Computed values

Measurements on Cs2AgBiBr6 (Fm-3m) find a highest zone-centre phonon of 177 cm⁻¹ (by Raman spectroscopy, on a single crystal). With GGA-PBEsol, we obtain for Cs2AgBiBr6 double perovskite (at 3 GPa) (remark: without LO-TO splitting) an ω_max(Γ) of 206 1/cm.
With PET-OMAD-S (machine-learned potential), we obtain for Na2InBS4 (I-4) (remark: without LO-TO splitting) an ω_max(Γ) of 625 1/cm.
With PET-OMat-S (machine-learned potential), we obtain for Sc4Pd2AgIn (R-3m) (remark: without LO-TO splitting) an ω_max(Γ) of 210 1/cm.
With PET-OMat-S (machine-learned potential), we obtain for TiWCoAl6 (P2) (remark: without LO-TO splitting) an ω_max(Γ) of 408 1/cm.
Calculations on Zr2IrPt3Si4 (P-4m2) with PET-OMat-S (machine-learned potential) (remark: without LO-TO splitting) yield an ω_max(Γ) of 474 1/cm.
Calculations on C16H10ZnN4O2 (P-1) (at 1 GPa) with r²SCAN+D3(BJ) (remark: without LO-TO splitting) yield an ω_max(Γ) of 3218 1/cm.
With PET-MAD-S 1.6 (machine-learned potential), we obtain for Sc2AsSe (Pmmn) (remark: without LO-TO splitting) an ω_max(Γ) of 253 1/cm.
With PET-OMat-S (machine-learned potential), we obtain for Ni2IrPtCu2Al2 (P-4m2) (remark: without LO-TO splitting) an ω_max(Γ) of 305 1/cm.
With MACE-MPA-0 (machine-learned potential), we obtain for Nb4Ag3Au5 (I4mm) (remark: without LO-TO splitting) an ω_max(Γ) of 195 1/cm.
With SevenNet-l3i5 (machine-learned potential), we obtain for Hf6SiGe5 (C2) (remark: without LO-TO splitting) an ω_max(Γ) of 332 1/cm.
Calculations on SrMgAg2Au3 (C2) with MACE-MPA-0 (machine-learned potential) (remark: without LO-TO splitting) yield an ω_max(Γ) of 248 1/cm.
Calculations on BiTeF (P63mc) with LDA (remark: without LO-TO splitting) yield an ω_max(Γ) of 212 1/cm.
With SevenNet-0 (machine-learned potential), we obtain for CuIrCoSn (F-43m) (remark: without LO-TO splitting) an ω_max(Γ) of 167 1/cm.
With MACE-MPA-0 (machine-learned potential), we obtain for Bi2Sn3As6 (R3m) (remark: without LO-TO splitting) an ω_max(Γ) of 164 1/cm.
With MACE-MPA-0 (machine-learned potential), we obtain for ordered Ti1.5Hf1.5C2 (P3m1) (remark: without LO-TO splitting) an ω_max(Γ) of 593 1/cm.
Calculations on MgTiHgGa (Pmmm) with PET-OMat-S (machine-learned potential) (remark: without LO-TO splitting) yield an ω_max(Γ) of 276 1/cm.
Calculations on Ca2MgSe3 (Immm) with PET-OMat-S (machine-learned potential) (remark: without LO-TO splitting) yield an ω_max(Γ) of 220 1/cm.
Calculations on Zn3S2Se (P63mc) (at 6 GPa) with GGA-PBEsol (remark: without LO-TO splitting) yield an ω_max(Γ) of 368 1/cm.
With GAM, we obtain for β-Mn2V2O7 (-0.8% biaxial strain in the (001) plane) (remark: without LO-TO splitting) an ω_max(Γ) of 844 1/cm.
Calculations on TiSn (P63/mmc) with r²SCAN (remark: without LO-TO splitting) yield an ω_max(Γ) of 276 1/cm.
With PET-OMat-S (machine-learned potential), we obtain for TiV4Cr (F-43m) (remark: without LO-TO splitting) an ω_max(Γ) of 393 1/cm.
Calculations on InAl5B2N8 (P3m1) with PET-OMat-S (machine-learned potential) (remark: without LO-TO splitting) yield an ω_max(Γ) of 1174 1/cm.
With MACE-MPA-0 (machine-learned potential), we obtain for GaAl4As4Sb (Imm2) (remark: without LO-TO splitting) an ω_max(Γ) of 343 1/cm.
Calculations on Pt3CuNi4 (Pmm2) with GGA-PBEsol (remark: without LO-TO splitting) yield an ω_max(Γ) of 261 1/cm.
With SevenNet-0 (machine-learned potential), we obtain for NaLi5Se6 (R32) (remark: without LO-TO splitting) an ω_max(Γ) of 261 1/cm.
With MACE-MPA-0 (machine-learned potential), we obtain for B5N3As2 (Cm) (remark: doubtful: it relaxed to a cell whose proportions differ from the given one's by over 8%; without LO-TO splitting) an ω_max(Γ) of 916 1/cm.
Calculations on PbLiSeF (P4/nmm) with GGA-PBEsol (remark: without LO-TO splitting) yield an ω_max(Γ) of 404 1/cm.
Calculations on KLaIn2Cl6 (R3) with r²SCAN (remark: without LO-TO splitting) yield an ω_max(Γ) of 248 1/cm.
With PET-OMat-S (machine-learned potential), we obtain for AgCu4PtSn2 (Pmm2) (remark: without LO-TO splitting) an ω_max(Γ) of 196 1/cm.
With GGA-PBEsol, we obtain for LiPtPd2 (P4/mmm) (remark: without LO-TO splitting) an ω_max(Γ) of 374 1/cm.
Calculations on PtRuF6 (P312) with MACE-MPA-0 (machine-learned potential) (remark: without LO-TO splitting) yield an ω_max(Γ) of 433 1/cm.
Calculations on AuGa4Sb (R-3m) with HSE (remark: without LO-TO splitting) yield an ω_max(Γ) of 159 1/cm.